Simulation summary

Mg16Sn15SiAs16P16 (space group C2) by HSEsol => net spin moment 0.00 μB per atom
CdZn4Se4S (space group Imm2), point defect Vac_Se^{0} by HSE06 => vacancy-induced change in total magnetic moment 0.00 μB
Ca3Y2Si3O12 (space group Pnma) by r2SCAN => atomic volume 13.0 Å^3/atom
C36 NbZn2 by r2SCAN => atomic volume 14.7 Å^3/atom [experimental value: volume 15.02 Å³/atom (diffraction)]